Calculated properties

We ran DFT-PBEsol on rock-salt hafnium carbide (No. 225) (at p = 5 GPa) and found that its calculated E_gap is 0.0 eV. When SrCu2P2O6 (I4/mcm) is calculated with DFT-PBE, the mass density is 3.749 g/cm^3, the ⟨dNN⟩ is 1.753 Å, the lattice parameter a is 9.884 Å, the lattice constant c is 6.759 Å and the avg. NN distance at the P site (3 neighbors) is 1.562 Å. We ran DFT-PBEsol on rhombohedral IGZO (No. 160) (-1.2% strain applied along the [0001] axis) (remark: doubtful: the differences between the cells may be largely numerical noise or rounding) and found that its directional harmonic mean hole mass ⟨1/mh*⟩⁻¹ is 1.031 m_0. We ran PBE+D3(BJ) on TaWSe2Te2 (P-6m2) (+0.75% biaxial strain in the (0001) plane) and found that its out-of-plane strain normal to (0001) is -0.751 %. We ran DFT-PBEsol on wurtzite aluminum arsenide (No. 186) and found that its calculated E_gap is 1.6 eV. As measured, AlAs (F-43m) has a band gap of 2.16 eV. When monoclinic NbAsI (No. 8) (-1.5% strain applied along the [100] axis) is calculated with PET-OMat-S (machine-learned potential), the volume is 27 Å³/atom. When tetragonal ordered Mg0.5Zn0.5SiAs2 (No. 82) is calculated with r2SCAN+rVV10, the conduction-band effective mass is 0.36 m_0. When monoclinic ordered Cd0.5Zn0.5WO4 (No. 3) ((100) biaxial strain, ε = +0.8%) is calculated with PBEsol+U, the E_strain is 0.882 meV/atom and the half-trace of the in-plane stress tensor (compression negative) is 1.694 GPa. When monoclinic ordered W0.5Mo0.5O3 (No. 4) is calculated with DFT-PBE, the volume is 14 Å³/atom. When orthorhombic ordered Sn0.5Ge1.5SiN4 (No. 44) is calculated with PET-OMat-S (machine-learned potential), the volume is 10 Å³/atom. We ran DFT-PBEsol on TaSbO5 (I4mm) and found that its conduction-band effective mass is 0.93 m_0. When orthorhombic NiMnFe (No. 42) (+1% strain applied along the [100] axis) is calculated with DFT-PBE, the calculated E_gap is 0.0 eV. When rhombohedral ordered In0.75Al0.25P0.5As0.5 (No. 160) is calculated with PET-OMAD-S (machine-learned potential), the modulus of rigidity (Hill average) is 29.13 GPa, the modulus of elasticity (Hill average) is 75.54 GPa, the elastic modulus C11 is 107.3 GPa, the elastic modulus C12 is 42.37 GPa, the elastic modulus C13 is 35.88 GPa and the elastic modulus C33 is 114.4 GPa. We ran r2SCAN+rVV10 on orthorhombic ordered HfGe0.5Si0.5Te4 (No. 47) (remark: doubtful: it includes the strain energy of another functional's geometry) and found that its formation energy from the elements is -0.3 eV per atom. We ran PBE+rVV10L on cubic Hf3SnGe4 (No. 215) and found that its volume is 29 Å³/atom. We ran DFT (LDA) on rhombohedral Pb4P2S5Te2 (No. 166) and found that its formation energy from the elements is -0.4 eV per atom. When monoclinic copper(II) fluoride is calculated with DFT-PBE (remark: not the ground state; doubtful), the density of electronic states g(E) within roughly 0.2 eV on either side of the Fermi level is 0.215 states/eV per atom and the degree of spin polarisation around EF is -87.06 %. We ran DFT-PBE on hexagonal Zn5Ce (No. 191) (under biaxial strain of +2.4% in the (11-20) plane, other dimensions fixed) (remark: doubtful: the pseudopotential, basis or grid may have caused an error) and found that its density of electronic states g(E) within roughly 0.2 eV on either side of the Fermi level is 0.370 states/eV per atom, its degree of spin polarisation around EF is 7.13 % and its largest single-site spin moment (m_max) is 1.021 μB. When tetragonal ordered Cd0.2Zn0.8S (No. 119) is calculated with PET-OMAD-S (machine-learned potential), the softest optical mode frequency at q = 0 (negative if unstable) is 51.68 cm-1. We ran DFT-PBE on RbGeBr2I (P4/mmm) and found that its directional harmonic mean hole mass ⟨1/mh*⟩⁻¹ is 0.060 m_0. When CdCl2-type NiCl2 (R-3m) is calculated with rVV10, the B0 is 32 GPa. As measured, it has a bulk modulus of 25.3 GPa. When trigonal VGaC2 (No. 156) (+4.5% strain applied along the [0001] axis) is calculated with DFT (r2SCAN) (remark: doubtful: it relaxed to a cell whose proportions differ from the given one's by over 8%), the volume is 12 Å³/atom. When Zn4S2SeTe (Pmm2) (-1% biaxial strain in the (010) plane) is calculated with TPSS, the conduction-band effective mass is 0.14 m_0. We ran GFN1-xTB (tight binding) on ReMo3Se8 (Imm2) (remark: doubtful: it relaxed to a cell whose proportions differ from the given one's by over 8%) and found that its density of electronic states g(E) within roughly 0.4 eV on either side of the Fermi level is 0.276 states/eV per atom. We ran r2SCAN+D4 on trigonal ordered K1.5Na0.5TeO3 (No. 147) ((0001) biaxial strain, ε = -1.2%) and found that its conduction-band effective mass is 1.17 m_0. When 2H-niobium disulfide (at p = 4 GPa) is calculated with PBE+D3(BJ), the softest optical mode frequency at q = 0 (negative if unstable) is 21.43 cm-1. We ran DFT (LDA) on tetragonal calcium iridate (No. 140) and found that its formation energy from the elements is -2.1 eV per atom. When a sheet of TiWS2Se2 is calculated with DFT (r2SCAN), the density of electronic states g(E) within roughly 0.2 eV on either side of the Fermi level is 0.349 states/eV per atom. We ran SevenNet-l3i5 (machine-learned potential) on monoclinic ordered KO3Br0.5Cl0.5 (No. 8) and found that its softest optical mode frequency at q = 0 (negative if unstable) is 59.37 cm-1. When orthorhombic Mo3TiN2 (No. 44) is calculated with DFT (r2SCAN), the formation energy from the elements is -0.7 eV per atom. When orthorhombic Al4HgNiMn2 (No. 47) (keeping the Mn2NiZnAl4 lattice) is calculated with DFT-PBE, the ⟨dNN⟩ is 2.547 Å and the avg. NN distance at the Hg site (12 neighbors) is 2.763 Å. When CoRuSn4 (P4/mmm) is calculated with r2SCAN+rVV10, the density of electronic states g(E) within roughly 0.2 eV on either side of the Fermi level is 0.685 states/eV per atom.